Calculated properties

formula  symmetry  theory  formation energy per atom [eV/atom]  experiment
CaNb$_2$Ga$_4$  I4/mmm  DFT-r2SCAN  -0.41  -
Hg$_2$Zn$_2$Ti$_9$N$_8$  P-3m1  DFT-r2SCAN  -1.50  -
MgSnO$_3$  R3c  r2SCAN+rVV10  -2.38  -
LaY35UMo5O72  P1  DFT-r2SCAN  -3.58  -
Y$_6$MoO$_{12}$  R-3  DFT-r2SCAN  -3.56  -
Zr$_5$Ge$_2$  C2/c  DFT-r2SCAN  -0.58  -
Ge$_7$Nb$_3$N$_{12}$  P6$_3$/mcm  DFT-r2SCAN  -0.32  -
YSn3  Amm2  DFT-r2SCAN  -0.36  YSn3 (Pm-3m): formation enthalpy = -209.2 kJ/mol (calorimetry)